Calculated properties

## monoclinic In3Ga2AlSb6 (indium gallium aluminum antimonide) [Pm]
LAK results
computed max. energy gap near E_F: 0.515 eV
computed HOMO-LUMO energy gap ΔE_HL: 0.515 eV

## hexagonal U-Pd-In compound UPdIn [P-62m], (10-10) facet, 12.4 Å film
DFT-PBEsol results
mean nearest-neighbour distance: 2.773 Å
slab thickness between the outermost nuclei: 10.70 Å
shortest nearest-neighbor distance: 2.718 Å

## trigonal MnHfSb2 (manganese hafnium antimonide) [P-3m1], (10-10) facet, 3.4 Å film
DFT-HSE06 results
remark: doubtful: it includes the strain energy of another functional's geometry
surface energy per unit area: 0.9 J/m²

## monoclinic SrTcO3 (strontium technetium oxide) [C2/m], (1 0 0) facet, 6.1 Å film
HISS results
computed VBM–CBM gap: 2.3 eV

## Ru4Co9Cu [P3m1], Au substituting for Ru (site 4 of 4), 25% Au
DFT-r2SCAN results
density of states N(E) averaged over approximately E_F ± 0.4 eV: 0.897 states/eV per atom
spin polarization near E_F: -32.43 %
cell spin magnetic moment: 15.05 μ_B
largest local magnetic moment (spin contribution): 1.958 μ_B

## Sr3SiO [Pnma], (100) surface, 14.1 Å film
DFT-PBEsol results
remark: doubtful: the gap is so narrow that the bands may be crossed or inverted
computed smallest valence-to-conduction band gap at the same k-point: 0.142 eV
measured: bulk Sr3SiO (Pnma): band gap = 0.84 eV (powder, diffuse reflectance)

## trigonal CGe2Si3 [P3m1], V_Ge^0 defect (site 1 of 2), 24-atom cell, from the pure elements
PET-MAD-S 1.6 (machine-learned potential) results
formation enthalpy: 2.4 eV

## monoclinic AlGa3In2P4Sb2 [Cm]
DFT-r2SCAN results
alloy formation enthalpy from the Cm parent compounds In5AlP4Sb2 and Ga5AlP4Sb2: 12.41 meV/atom

## monoclinic PtV2S6 (platinum vanadium sulfide) [C2/m]
HSE06+D3(BJ) results
computed VBM–CBM gap: 0.0 eV

## monoclinic AlIn2PSb2 [Cm], Ga_Al defect (next to 2 P and 2 Sb), 1 in 6
rev-vdW-DF2 results
computed HOMO-LUMO energy gap ΔE_HL: 0.042 eV

## hexagonal CaYS2 (calcium yttrium sulfide) [P6_3/mmc], (11-20) facet, 9.7 Å film
r2SCAN+D3(BJ)-ATM results
work function Φ: 2.6 eV

## cubic Ba2YHfO6 (barium yttrium hafnium oxide) [Fm-3m], vanadium dopant on a Hf site, 1 in 4
DFT-r2SCAN results
density of states N(E) averaged over approximately E_F ± 0.4 eV: 0.586 states/eV per atom
spin polarization near E_F: -41.21 %
cell spin magnetic moment: 2.985 μ_B
largest local magnetic moment (spin contribution): 0.172 μ_B

## Hf4SSe9Ti, two-dimensional crystal
DFT (LDA) results
EA: 5.4 eV

## hexagonal Sc2N (scandium nitride) [P6_3mc], (11-20) facet, 6.4 Å film
DFT-HSE06 results
density of states N(E) averaged over approximately E_F ± 0.2 eV: 0.772 states/eV per atom

## tetragonal PbTe3 (lead telluride) [P4/nmm]
HSE12 results
density of states N(E) averaged over approximately E_F ± 0.2 eV: 0.393 states/eV per atom

## Sc2SiS, (11-20) film, about 7 Å thick ({110} on the underlying cubic axes), with In for the outermost Sc
HSEsol+SOC results
remark: doubtful
density of states N(E) averaged over approximately E_F ± 0.2 eV: 0.149 states/eV per atom